First-principles data

[PBEsol] rhombohedral AlGaMgO₄ [R3m, No. 160], +2.4% biaxial strain in the (11-20) plane, other dimensions held: CBM effective mass = 0.29 m0
[PBEsol] wurtzite AlSb: average volume per atom = 29.3 Å³/atom; vs experiment: AlSb (F-43m): volume 28.86 Å³/atom (diffraction)
[LCBOP (force field)] lonsdaleite (C) [P63/mmc], +1.6% biaxial strain in the (0001) plane: average volume per atom = 5.9 Å³/atom; vs experiment: unstrained C (P63/mmc): volume 5.66 Å³/atom (diffraction)
[r2SCAN] monoclinic ordered In₀.₂Ga₀.₈As₀.₅Sb₀.₅ [Cm, No. 8]: calculated electronic band gap = 0.00 eV
[SevenNet-0 (machine-learned potential)] rhombohedral AgGaSn₂O₆ [R3, No. 146]: GH = 46.61 GPa, Young's modulus (Voigt–Reuss–Hill average) = 125.7 GPa, elastic constant C11 = 249.1 GPa, elastic constant C12 = 135.6 GPa, elastic constant C13 = 84.67 GPa, elastic constant C33 = 177.8 GPa
[HSE06@PBE] rhombohedral ordered Mg₀.₅Zn₀.₅O [R3̄m, No. 166], -1.2% biaxial strain in the (0001) plane: calculated electronic band gap = 4.56 eV; vs experiment: Mg0.5Zn0.5O (alloy): band gap 4.5 eV (film, metastable solid solution)
[r2SCAN] Cr2Se3 [R-3] (remark: doubtful: it includes the strain energy of another functional's geometry): formation enthalpy = -0.74 eV per atom; vs experiment: Cr2Se3 (γ): formation enthalpy -246.7 kJ/mol (298 K)
[PET-OMat-S (machine-learned potential)] trigonal ZnSiN₂ [P3m1, No. 156], +2.4% biaxial strain in the (0001) plane: lowest optical phonon frequency at Γ (imaginary shown as negative) = 177.4 cm^-1
[MACE-MPA-0 (machine-learned potential)] tetragonal Ca₂AlTaO₆ [I4/m, No. 87]: average volume per atom = 11.5 Å³/atom
[MACE-MPA-0+D3(BJ) (machine-learned potential)] HfZrTi2O8 [Pm]: formation enthalpy = -3.40 eV per atom
[PBE+D3] tetragonal Cu₂HgSiSe₄ [I4̄, No. 82]: formation enthalpy = -0.24 eV per atom
[PBE] rocksalt SmO, at 12 GPa: lattice parameter a = 4.882 Å, ρ = 9.499 g cm⁻³, average nearest-neighbor distance = 2.441 Å, shortest Sm nearest-neighbour distance = 2.441 Å, maximum first-shell Sm–neighbour separation r_max = 2.441 Å, volumetric change = -8.908 %; vs experiment: SmO (Fm-3m) at ambient pressure: a = 4.943 Å (powder)
[PW91] CdMnBi2 [P4/nmm]: formation enthalpy = 0.22 eV per atom
[PBE] monoclinic ordered InP₀.₂₅As₀.₅Sb₀.₂₅ [Cm, No. 8] (remark: without LO-TO splitting): ω_max(Γ) = 287 cm^-1
[MACE-MPA-0+D3(BJ) (machine-learned potential)] monoclinic Hg₃S₂Te [C2, No. 5], C2 order with 13% unlike pairs: average volume per atom = 26.2 Å³/atom
[r2SCAN] rhombohedral HgPbSTe [R3m, No. 160]: average volume per atom = 32.6 Å³/atom
[PBEsol] trigonal RbAu₃Se₂ [P3̄m1, No. 164]: average volume per atom = 28.1 Å³/atom; vs experiment: volume 28.17 Å³/atom (diffraction)
[MACE-MPA-0 (machine-learned potential)] trigonal ordered MoS₀.₇₅SeTe₀.₂₅ [P3m1, No. 156] (remark: doubtful: it includes the strain energy of another functional's geometry): formation enthalpy = -0.66 eV per atom
[PET-OMat-S (machine-learned potential)] orthorhombic Si₄C₃Ge [Amm2, No. 38], -2% uniaxial strain along [001]: average volume per atom = 12.7 Å³/atom
[MEAM (force field)] rocksalt TiN [Fm3̄m, No. 225], +1.6% uniaxial strain along [001], other dimensions held: energy difference ΔE with respect to the unstrained lattice = 4.759 meV per atom, uniaxial stress (+ tensile, − compressive) = 9.718 GPa
[MACE-MPA-0 (machine-learned potential)] zinc-blende GaSb [F-43m], +2% uniaxial strain along [110] (remark: without LO-TO splitting): ω_max(Γ) = 199 cm^-1; vs experiment: GaSb (F-43m): highest zone-centre phonon 226 cm⁻¹ (by Raman scattering, on a bulk sample)
[PET-OMat-S (machine-learned potential)] monoclinic Ta₄NbHfC₄ [C2/m, No. 12] (remark: without LO-TO splitting): ω_max(Γ) = 668 cm^-1
[PET-OMat-S (machine-learned potential)] trigonal ordered CoPdSi₀.₅Ge₀.₅ [P3m1, No. 156] (remark: doubtful: it relaxed to a cell whose proportions differ from the given one's by over 8%): average volume per atom = 13.6 Å³/atom
[PBEsol] monoclinic ordered Hf₀.₅Ti₀.₅S₁.₇₅Se₀.₂₅ [Cm, No. 8]: average volume per atom = 20.7 Å³/atom